Task: estimate the HSE06 result for BiY2O2 (I4/mmm) (+1.2% isotropic strain within the (100) plane).
Answer: lowest Γ-point phonon frequency excluding acoustic modes (imaginary reported as negative) 54.39 cm-1

Task: estimate the HSE06 result for BaGeAs2O8 (C2/m) (-0.5% biaxial strain in the (001) plane).
Answer: computed minimum direct energy gap 5.272 eV, E_strained − E_unstrained 0.431 meV atom⁻¹ and ⟨σ_∥⟩ (tension positive) -0.975 GPa

Task: estimate the vdW-DF2 result for Ni4ScMg (F-43m).
Answer: average DOS within approximately ±0.4 eV of the Fermi level 0.810 states/eV per atom

Task: estimate the MACE-MPA-0 (machine-learned potential) result for GeSi3 (I-42d) (uniaxial strain ε = +1.5% along [100]) (remark: without LO-TO splitting).
Answer: highest optical phonon frequency at Γ 395 cm-1
As measured, Si0.75Ge0.25 (diamond-type random alloy, Fd-3m) has a highest zone-centre phonon of 502 cm⁻¹ (film, 300 K, Raman scattering).